Computed values

Compound & Symmetry & System & experiment & Theory & Remark & Result \\
\hline
WNiP & #157 & - & - & PBEsol+DMFT & - & largest lasting moment of a d shell in the paramagnet 0.052 μB; largest instantaneous moment of a d shell 0.990 μB \\
Zn2VO4 & Imma & Cu substituting for Zn (6-fold site), 1 in 8 & - & BEEF-vdW & - & net spin moment of the cell 3.012 μB; largest spin moment on one atom 0.903 μB \\
MnNi$_5$ (10-10) & #189 & film thickness 3.7 Å & - & PET-OMat-S (machine-learned potential) & - & surface energy 2.4 J/m2 \\
TaIr$_8$Al$_{27}$ & #12 & intermediate defect pair & - & HSEsol & doubtful: it includes the strain energy of another functional's geometry & interaction energy of the pair (negative for attraction) 0.702 eV \\
BaTlO6I & P312 & neutral Cu interstitial, 27-atom cell & - & DD-RSH-CAM & - & net spin moment of the cell 1 μB; largest spin moment on one atom 0.884 μB \\
Co$_5$NiCu (11-20) & #160 & film thickness 6.1 Å & - & r²SCAN & - & surface energy 2.5 J/m2 \\
CdZn$_4$SeTe$_4$ & #8 & neutral vacant Te site (VTe) (site 3 of 4), 30-site supercell, all Δμ = 0 relative to the elemental phases & - & GGA-PBEsol & - & defect formation energy 3.1 eV \\
Zr$_2$Ge & #139 & - & - & r²SCAN & - & computed band gap 0.0 eV \\
δ-VN & - & - & volume = 8.79 Å³/atom (diffraction) & SevenNet-l3i5 (machine-learned potential) & - & volume 9 Å³/atom \\
Ti$_5$AlPb$_2$ (100) & #140 & film thickness 10.6 Å & - & HSE & - & work function 4.4 eV \\
LaCO & #12 & - & - & GGA-PBEsol & - & lattice constant a 7.014 Å; lattice constant b 3.968 Å; lattice constant c 7.264 Å \\
Ti2Te3 & C2/m & - & - & r2SCAN+SOC & doubtful: it includes the strain energy of another functional's geometry & energy of formation -0.8 eV/atom \\
ScPd$_2$In$_7$ & #139 & neutral C interstitial (C$_{\mathrm{i}}$), supercell of 30 atoms & - & r²SCAN & - & largest shift of a host atom 0.132 Å \\
TiIrPdCu (110) & #216 & film thickness 6.4 Å & - & GGA-PBEsol & - & density of states within about 0.2 eV of the Fermi level 0.536 states/eV per atom \\
Zr$_3$TaPt$_2$Ge$_4$ & #8 & - & - & HSE & - & density of states within about 0.4 eV of the Fermi level 0.389 states/eV per atom \\
Ir5Pt & P4/mmm & (101) surface, 10.6 Å film & - & HSE & - & work function 5.1 eV \\
Ag$_2$CdSiTe$_4$ & #42 & - & - & HSE & - & volume 32 Å³/atom \\
Ti3Ta2NbRu6 & P4mm & - & - & HSE12s & - & density of states within about 0.4 eV of the Fermi level 0.635 states/eV per atom \\
CsRb$_4$I$_5$ & #71 & Te-for-I substitution (TeI) (site 1 of 3), substituted fraction x = 1/15 & - & DSH & doubtful & computed widest gap near the Fermi level 3.264 eV \\
tetragonal Ag$_2$CdI$_4$ (101) & #121 & film thickness 17.0 Å & - & HSE & - & electron affinity 3.6 eV \\
CuFeSb (100) & #129 & film thickness 5.8 Å & - & r²SCAN & - & surface energy 1.1 J/m2 \\
Ca2AsH & Cmcm & neutral H vacancy, 32-atom cell, from the pure elements & - & HSE & doubtful: it includes the strain energy of another functional's geometry & defect formation energy 1.3 eV \\
CaSc$_2$Pt$_3$ (110) & #123 & film thickness 9.2 Å & - & HSE & doubtful & density of states within about 0.2 eV of the Fermi level 0.409 states/eV per atom \\
Fe$_5$Pt$_4$Ni (110) & #47 & film thickness 8.6 Å & - & optPBE-vdW & - & work function 5.2 eV \\
PSiTe₂Y₄ & P2/m, #10 & neutral vacancy on the Te sublattice (V_Te) (site 1 of 2), periodic cell with 32 atoms & - & r2SCAN+SOC & - & density of states within about 0.4 eV of the Fermi level 0.344 states/eV per atom \\
Bi$_3$ScO$_6$ & #148 & - & - & GGA-PBEsol & - & median energy of the optical transitions 5.474 eV \\
BaCaSn (001) & #62 & film thickness 19.1 Å & - & PBEsol+D3(BJ) & - & electron affinity 1.0 eV \\
monoclinic WO$_3$ & #14 & Sc-for-W substitution (ScW) (site 1 of 2), substituted fraction x = 1/8 & - & GGA-PBEsol & - & substitution energy 3.4 eV \\
Hf$_6$MnP$_2$ & #189 & - & - & DFT-LDA & doubtful: it includes the strain energy of another functional's geometry & energy of formation -0.8 eV/atom \\
AlGa$_3$Te$_2$Se$_2$ & #1 & - & - & MACE-MPA-0+D3(BJ) (machine-learned potential) & - & volume 27 Å³/atom \\
Mn$_2$NiAl$_3$ (110) & #123 & film thickness 7.8 Å & - & DFT-LDA & - & net moment 0.9 μB/atom \\
Mg2Rh & I4/mmm & neutral Mg vacancy, 27-atom cell & - & GGA-PBEsol & - & density of states within about 0.4 eV of the Fermi level 0.388 states/eV per atom \\